Calculated properties

* Y2Zr3IrPt2 in #63: DFT-r2SCAN atomic volume 21.1 Å³/atom
* Th3Si2 in #127: DFT-r2SCAN atomic volume 25.7 Å³/atom; vs experiment: volume 25.50 Å³/atom (diffraction)
* Ru: the Ru(0001) surface with 1 C, 1 Ru and 3 H added, structure 7003ca: our DFT code (PBEsol) ΔE vs. initial structure -0.06 eV
* LaPd3Ga2(11-21) surface in #191: DFT-r2SCAN γ_surf 1.15 J m⁻²
* TlAl(SO4)2 in P-3: r2SCAN, of the electrons alone, at long wavelengths refractive index 1.644, birefringence 0.019
* NH-bridged silicon dimer terminated by H3C (left) and OCH3 (right) at a strain of +1.5%: VASP (PBE, half hole) N 1s binding energy shift -1.00 eV, Si 2p XPS shift of the right-hand atom 1.38 eV
* Tl2Mg2Te3 in #166: r2SCAN+rVV10 atomic volume 30.2 Å³/atom
* 3% compressively strained H–Si6–CH3 with a sheet hole concentration of 1.65×10¹³ cm⁻²: VASP (PBE, rigid bands) Stark-effect gap shift ΔE_g -103 meV
* Si, doped with 10^19.15 cm⁻³ B, grown at 1200 °C: VASP (PBEsol) log10 of the hole concentration in cm⁻³ 19.15, acceptor ionization energy 0.0263 eV, log₁₀ solid solubility (cm⁻³) 20.22, chemical-potential supersaturation -0.360 eV
* NpO3F(001) surface in #71: HSE06, with the vacuum from r2SCAN+rVV10 ionization energy of the lowest-energy surface (HSE06) 9.33 eV, electron affinity χ calculated with HSE06 6.51 eV
* SnS doped to 10^17.6 cm⁻³ with sodium, grown at 295 °C in 10^−2.5 bar of hydrogen with the anion chemical potential a fraction 1 of the way from the anion-poor to the anion-rich limit, and subsequently annealed at 275 °C: VASP (PBEsol) (remark: hydrogen from H2 or its compound with the anion, whichever gives it the lower chemical potential) log10 of the hole concentration in cm⁻³ 18.92, chemical-potential supersaturation -0.450 eV
* Sc2Ni2In in P4/mbm: DFT-PBE atomic volume 17.3 Å³/atom
* AcAsO4 in P21/c: DFT-r2SCAN enthalpy of formation -2.65 eV/atom
* KNb2O4 in #25: DFT-r2SCAN atomic volume 14.5 Å³/atom
* CsIr2P2 in I4/mmm, (001) surface: DFT-r2SCAN γ_surf 0.34 J m⁻²
* ThIrIn in P-62m: DFT-r2SCAN ρ 13.14 g/cm^3, energy relative to the most stable decomposition products -70 meV per atom, atomization energy per atom 6.03 eV/atom, total DOS at the Fermi energy 0.60 per eV per atom
* PrPt6B2 in #166: DFT-r2SCAN (remark: 4f levels left out) calculated E_g 0.00 eV
* CuFe2S6 in #14: r2SCAN+rVV10 enthalpy of formation -0.43 eV/atom
* PtCu in #123: DFT-PBE atomic volume 13.9 Å³/atom
* InAlS2 in #14, start: r²SCAN: GW (G0W0 from r2SCAN) calculated E_g 2.57 eV
* LiPt in #221: r2SCAN+rVV10 enthalpy of formation -0.47 eV/atom
* NbN/AlN (6 ML)/GaN at +0% strain with In in channel plane 4: our DFT code (PBE) (remark: planes in order from the GaN) sheet density 16.3 10¹²/cm², average barrier height 1.63 eV, smallest buckling of any nitride plane 0.58 Å, electron gas depth 7.98 Å, sub-band separation 0.993 eV
* BaIn2O4 in #13: DFT-r2SCAN calculated E_g 2.82 eV; vs experiment: BaIn2O4 (monoclinic, P21/c): band gap 2.8 eV (powder, diffuse reflectance)
* Rb2RaH4 in #122: r2SCAN+rVV10 net magnetic moment μ 0.00 μ_B/atom